| crystal | space group | case | theory | remark | result | experiment |
|---|---|---|---|---|---|---|
| YLiO2 | P63/mmc | - | DFT (LDA) | - | stiffness matrix element C44 -2.69 GPa | - |
| ordered Ir2Mg0.5Zn0.5Al | I4/mmm | - | WC | - | DOS within ~0.2 eV of E_F 0.306 states/eV per atom | - |
| TaNbSe | Imma | - | HSE06+D3(BJ) | doubtful: it includes the strain energy of another functional's geometry | formation energy per atom -0.60 eV per atom | - |
| W4Mo3 | R-3m | -1.2% equibiaxial strain in (0001) | EAM (force field) | - | ΔE vs. the undeformed cell 7.277 meV atom⁻¹; average in-plane normal stress (+ tensile, − compressive) -6.163 GPa | - |
| chlorine | Pbca | - | r²SCAN+D3(BJ) | - | electron effective mass 1.85 m0 | - |
| Fe2AsI | R3m | at 6 GPa | r²SCAN+rVV10 | - | DOS within ~0.2 eV of E_F 0.552 states/eV per atom; mean Fermi velocity ⟨v_F⟩ 3.131 10⁵ m/s; degree of spin polarisation around E_F 3.58 %; maximum local spin moment 2.518 μ_B | - |
| HfNb3O8 | R-3m | - | MACE-MPA-0 (machine-learned potential) | - | formation energy per atom -2.74 eV per atom | - |
| BaCd2P2 | P-3m1 | -1.5% equibiaxial strain in (11-20) | PET-OMAD-S (machine-learned potential) | - | volume 24.2 Å3/atom | - |
| MnScSb2 | P-3m1 | - | PET-OMat-S (machine-learned potential) | - | formation energy per atom -0.44 eV per atom | - |
| C3H3IO2 | Cmce | at 1.5 GPa | HSE06+D3(BJ) | - | volume 12.0 Å3/atom | C3H3IO2 (Cmce) at ambient pressure: volume = 13.97 Å³/atom (213 K, diffraction) |
| MgHg3Se3Te | P3m1 | +3% biaxial strain in the (11-20) plane, other dimensions held | MS0 | - | ΔE vs. the undeformed cell 16.14 meV atom⁻¹; average in-plane normal stress (+ tensile, − compressive) 2.791 GPa | - |
| Pb2HfNbO6 | Fm-3m | - | DFT-r2SCAN | - | DOS within ~0.2 eV of E_F 0.432 states/eV per atom | - |
| RbNaRhF6 | P312 | - | DFT (LDA) | - | volume 16.8 Å3/atom | - |
| MgIrRuNiC | Pmmm | - | MACE-MPA-0 (machine-learned potential) | - | volume 12.5 Å3/atom | - |
| Zr2TiRh3 | Immm | +1.5% strain applied along the [001] axis | DFT-PBEsol | - | volume 16.8 Å3/atom | - |
| ordered Mg0.25Cd0.25Hg0.5S | Pmm2 | in the MgCdHg2Se4 lattice | DFT-PBEsol | - | arithmetic mean of the Voigt and Reuss shear moduli 18.72 GPa; Young's modulus E in the Hill approximation 46.51 GPa; Voigt-Reuss-Hill Poisson ratio ν_VRH 0.242; speed of sound (longitudinal, polycrystalline) 3.341 km s⁻¹; transverse sound velocity v_t of the polycrystalline aggregate 1.949 km s⁻¹ | - |